First-principles data

When EuSr3Ti4O12 [P4/mmm, tetragonal] is calculated with PBE+U, the formation energy is -3.5 eV/atom.
We ran DFT (PBEsol) on ordered Sn0.2Si0.8C [P3m1, trigonal] (+1.5% strain applied along the [11-20] axis) and found that its mean electron effective mass is 0.42 m_e.
We ran PBE+D3(BJ) on ScSbSe2Te [R3m, rhombohedral] and found that its bulk modulus is 38 GPa.
When MnFe4Pt2Pd3 [Pm, monoclinic] is calculated with DFT (r2SCAN), the net magnetic moment is 1.9 μB/atom.
When PbSnSSe [P4/mmm, tetragonal] (-1% strain applied along the [110] axis) is calculated with PET-OMat-S (machine-learned potential), the energy relative to the unstrained cell is 1.077 meV/atom and the uniaxial stress, positive in tension is -1.256 GPa.
As measured, BiFeO3 (perovskite) has a saturation moment per atom of 0.01 μB (in a saturating field, 5 K, weak ferromagnetism of canted antiferromagnet, epitaxial film, SQUID magnetometry). When rhombohedral BiFeO3 [R3c] (+0.75% biaxial strain in the (0001) plane) is calculated with hybrid DFT (HSE06), the net magnetic moment is 0.0 μB/atom.
We ran HSE06@PBE on SrZrO3 [Imma] and found that its theoretical smallest direct gap is 5.649 eV.
When NaSn2 (phase not stated) is measured, the formation enthalpy is -20 kcal/mol (298 K). We ran PW91 on NaSn2 [I4/mmm, tetragonal] and found that its formation energy is -0.1 eV/atom.
We ran PET-MAD-S 1.6 (machine-learned potential) on Cs2MgH2F2 [I4/mmm, tetragonal] (+3% strain applied along the [001] axis) and found that its energy relative to the unstrained cell is 1.356 meV/atom and its uniaxial stress, positive in tension is 0.712 GPa.
When GaAl5P6 [P3m1, trigonal] is calculated with DFT (PBE), the static dielectric constant is 11.
When CoZnSe2 [Cm, monoclinic] is calculated with DFT (PBE), the formation energy is -0.3 eV/atom.
As measured, Na2GeO3 (Cmc21) at ambient pressure has a volume of 13.83 Å³/atom (diffraction). When Na2GeO3 [Cmc21] (at 15 GPa) is calculated with DFT (r2SCAN), the volume is 12 Å³/atom.
We ran revTPSS on CaCdAsBr [Pmm2, orthorhombic] and found that its volume is 35 Å³/atom.
When GeScSbSe2Te2 [I-4m2] (+1.2% uniaxial strain along [001]) is calculated with SevenNet-0 (machine-learned potential), the volume is 29 Å³/atom.
We ran PW91 on ordered HfS0.5Se0.5Te [P3m1, trigonal] (P3m1 chemical order, 30% hetero-pairs) and found that its density of states within about 0.4 eV of the Fermi level is 0.236 states/eV per atom.
Experimentally, CuCl (F-43m) has a highest zone-centre phonon of 173 cm⁻¹ (single crystal, 80 K, Raman). We ran DFT (PBE) on wurtzite CuCl (remark: without LO-TO splitting) and found that its highest zone-center phonon frequency is 246 cm-1.
When pyrite-type OsS2 is calculated with vdW-DF, the shear modulus (Hill average) is 124.5 GPa, the Young's modulus (Hill average) is 298.6 GPa, the elastic constant C11 is 393.1 GPa, the elastic constant C12 is 51.27 GPa, the elastic constant C44 is 100.6 GPa and the Poisson's ratio (Hill average) is 0.199.
When ordered Cd0.5Zn0.5S0.75Se0.25 [P3m1, trigonal] (-3% isotropic strain within the (0001) plane) is calculated with DFT (PBEsol), the lowest optical phonon at the zone centre (negative if imaginary) is 25.68 cm⁻¹.
When ordered Hf0.25Zr0.75O2 [C222, orthorhombic] (biaxially strained by +2.25% in the (001) plane, cell otherwise fixed) is calculated with DFT (r2SCAN), the mean electron effective mass is 0.71 m_e.
We ran DFT (r2SCAN) on ZrRuN2 [R-3m, rhombohedral] (shear strain of +1.2% between the [0001] and [1-100] directions) and found that its lowest optical phonon at the zone centre (negative if imaginary) is 89.34 cm⁻¹.
When ordered In0.375Ga0.625Te0.125Se0.875 [Cm, monoclinic] (biaxially strained by +2.4% in the (100) plane, cell otherwise fixed) is calculated with PBE+D3(BJ), the energy relative to the unstrained cell is 8.324 meV/atom and the mean in-plane stress, positive in tension is 2.074 GPa.
We ran DFT (PBEsol) on Ba2SbTaO6 [P4/mmm, tetragonal] and found that its volume is 15 Å³/atom.
We ran SevenNet-l3i5 (machine-learned potential) on ordered Mg1.5Zn0.5SiO4 [Pmc21, orthorhombic] and found that its shear modulus (Hill average) is 55.59 GPa, its Young's modulus (Hill average) is 144.3 GPa, its Poisson's ratio (Hill average) is 0.298, its longitudinal speed of sound in a polycrystal is 7.380 km/s, its transverse speed of sound in a polycrystal is 3.957 km/s and its elastic Debye temperature is 595.7 K.
Measurements on Si3N4 (amorphous) find an electron mass of 0.5 m_e (film, approximate value). We ran DFT (PBE) on β-Si3N4 and found that its mean electron effective mass is 0.49 m_e.
We ran DFT (PBE) on CsScHf2O6 [P4/mmm] (remark: doubtful) and found that its hole mass (harmonic mean over directions) is 1.194 m_e.
When B4NPAs2 [P-42m, tetragonal] is calculated with WC (remark: doubtful: the gap is so narrow that the bands may be inverted), the hole mass (harmonic mean over directions) is 0.246 m_e.
We ran DFT (LDA) on Mn2AsBr [P3m1] (at 2 GPa) (remark: doubtful: it relaxed to a cell whose proportions differ from the given one's by over 8%) and found that its volume is 19 Å³/atom.
When NbWMo2Se8 [P-6m2, hexagonal] is calculated with TPSS, the density of states within about 0.4 eV of the Fermi level is 0.233 states/eV per atom.
When a two-dimensional structure of TiSnF8 (in-plane εxx = εyy = -1%) is calculated with LAK, the ionization energy is 11.3 eV.
When Ti4CN3 [Cmmm, orthorhombic] is calculated with DFT (PBEsol), the volume is 9 Å³/atom.
We ran PBE+U on warwickite-type MgFeBO4 and found that its formation energy is -2.6 eV/atom.
We ran DFT (PBEsol) on PbCaNb2O6 [P4/mmm] (remark: without LO-TO splitting) and found that its highest zone-center phonon frequency is 686 cm-1.